DFT results

Crystal & Space group & System & Functional & Remark & Result & expt. \\
\hline
Zn2Mn2SeTe3 & P3m1 & - & GGA-PBE & - & DOS within ~0.2 eV of E$_F$ 0.375 states/eV per atom; near-E$_F$ spin polarization -5.04 %; largest atomic spin magnetic moment 4.200 μB & - \\
Zr2GeO6 & P-3m1 & - & GGA-PBEsol & - & CBM effective mass 1.04 m₀ & - \\
inverse spinel MgGa2O4 & Imma & - & GGA-PBEsol & - & calculated energy gap 2.64 eV & - \\
hexagonal TmGdMo$_{12}$P$_7$ & P$\bar{6}$, no. 174 & - & PBE+U & - & formation enthalpy -0.52 eV/atom & - \\
tetragonal Sn$_2$Ge$_2$SeS & P4mm, no. 99 & - & PET-OMAD-S (machine-learned potential) & - & softest optical mode frequency at q = 0 (negative if unstable) -83.40 cm⁻¹ & - \\
InAl5P6 & Cm & -3% uniaxial strain along [010] & revPBE & - & calculated energy gap 1.56 eV & - \\
tetragonal CrN & I4/mmm, no. 139 & - & revPBE & - & largest atomic spin magnetic moment 2.131 μB & CrN (orthorhombic antiferromagnetic, Pnma): ordered moment 2.36 μB (for Cr, neutron diffraction) \\
hexagonal MoP & - & +2.4% (0001) biaxial strain & GGA-PBE & - & volume 15.0 Å^3/atom & unstrained MoP (P-6m2): volume 14.35 Å³/atom (diffraction) \\
SnSi4C5 & R3m & - & PET-OMAD-S (machine-learned potential) & without LO-TO splitting & top zone-centre optical mode 900 cm⁻¹ & - \\
rhombohedral SbI$_3$ & R$\bar{3}$, no. 148 & +1% (0001) biaxial strain & PBE+D3(BJ) & - & strain perpendicular to the (0001) plane -0.620 % & - \\
trigonal ZnNiBi$_2$ & P$\bar{3}$m1, no. 164 & - & MACE-MPA-0 (machine-learned potential) & - & elastic constant C$_{44}$ 35.57 GPa; polycrystalline Poisson's ratio ν (Hill average) 0.305; longitudinal acoustic velocity (polycrystalline average) 3.146 km s⁻¹; speed of sound (shear waves, polycrystal) 1.666 km s⁻¹; Debye temperature from elastic constants 196.5 K & - \\
D022 TaAl$_3$ & - & -1% strain applied along the [110] axis & LDA & - & DOS within ~0.2 eV of E$_F$ 0.145 states/eV per atom; E$_{strained}$ − E$_{unstrained}$ 1.555 meV atom⁻¹; uniaxial stress (+ tensile, − compressive) -3.421 GPa & - \\
Co & Fm-3m & - & GGA-PBEsol & - & elastic constant C$_{12}$ 200.9 GPa; elastic constant C$_{44}$ 170.2 GPa; largest atomic spin magnetic moment 1.657 μB; polycrystalline Poisson's ratio ν (Hill average) 0.291; longitudinal acoustic velocity (polycrystalline average) 6.605 km s⁻¹; speed of sound (shear waves, polycrystal) 3.584 km s⁻¹ & C12 160 GPa (298 K), C44 92 GPa (298 K), Poisson's ratio 0.337 (β (fcc), 298 K); Co (cubic close-packed (fcc), nanocrystalline, Fm-3m): ordered moment 1.8 μB (film, 21.6 nm, for Co, 300 K, SQUID magnetometry); Co (hcp, P63/mmc): longitudinal speed of sound 5798 m/s, or 5.798 km/s (polycrystal), transverse speed of sound 3037 m/s (polycrystal) \\
tetragonal Cu$_2$MnGaSe$_4$ & I$\bar{4}$, no. 82 & - & GGA-PBE & - & magnetic moment per atom 0.50 μB per atom & - \\
orthorhombic Co$_2$NiSi$_6$ & Fmmm, no. 69 & - & GFN1-xTB (tight binding) & - & volume 14.0 Å^3/atom & - \\
MgZn3O4 & Cc & -3% biaxial strain in the (001) plane, other dimensions held & GLLB-SC & - & CBM effective mass 0.30 m₀ & - \\